formula  symmetry  system  method  remark  result  experiment
Sc2Hf2O7  C2/m  on the lattice of In2Hf2O7  HSE06  -  calculated direct band gap 6.105 eV  -
CaHfO3  R-3c  -  HSE06  -  density 6.902 g/cc; average nearest-neighbor distance ⟨dNN⟩ 2.116 Å; cell parameter a 5.656 Å; unit cell dimension c 13.89 Å; min. NN distance for Hf 2.066 Å  -
CsGaTe2  P-1  -  PBEsol  -  density 4.791 g/cc; average nearest-neighbor distance ⟨dNN⟩ 2.919 Å; cell parameter a 6.824 Å; unit-cell edge length b 7.647 Å; unit cell dimension c 7.675 Å; min. NN distance for Ga 2.632 Å  -
Ni2Ag2SnSb  P4mm  -  PBEsol+DMFT  -  largest long-lived d-shell local moment in the paramagnetic state 0.076 μB; maximum instantaneous local moment of a d shell 0.958 μB; quasiparticle mass enhancement 1.263  -
Hf2In2N  R-3m  -  r²SCAN  -  density of electronic states g(E) within roughly 0.2 eV on either side of the Fermi level 0.359 states/eV per atom; free-carrier plasma energy averaged over all directions 4.577 eV; unscreened plasma energy in the basal plane 4.903 eV; ħω_p,c 3.842 eV; ⟨ρλ⟩ (orientational average) 16.33 10⁻¹⁶ Ω m²; basal-plane ρλ 15.33 10⁻¹⁶ Ω m²  -
YIrH6  R-3m  -  r²SCAN  without LO-TO splitting  ω_max(Γ) 2219 cm^-1  -
SrGe3Si  I4mm  -  HSE06  -  calculated energy band gap 0.00 eV  -
TaPd  P4/mmm  -  rMS-RPBEl  -  density of electronic states g(E) within roughly 0.2 eV on either side of the Fermi level 0.726 states/eV per atom; Fermi velocity averaged over the Fermi surface 5.473 10⁵ m/s  -
YSc2InN4  I-4m2  -2.4% biaxial strain in the (001) plane  PBEsol  -  strain energy per atom 18.53 meV per atom; ⟨σ∥⟩ (tension positive) -10.39 GPa  -
InSn  P4/mmm  at 4 GPa  rMS-RPBEl  -  density of electronic states g(E) within roughly 0.2 eV on either side of the Fermi level 0.476 states/eV per atom; Fermi velocity averaged over the Fermi surface 12.60 10⁵ m/s  -
Mg2PbS3  P-3m1  -  PET-OMat-S (machine-learned potential)  without LO-TO splitting  ω_max(Γ) 340 cm^-1  -
wurtzite GaP  P63mc  +1% biaxial strain in the (11-20) plane  r²SCAN  -  volume 20.6 Å3/atom  unstrained GaP (F-43m): volume = 20.24 Å³/atom (diffraction)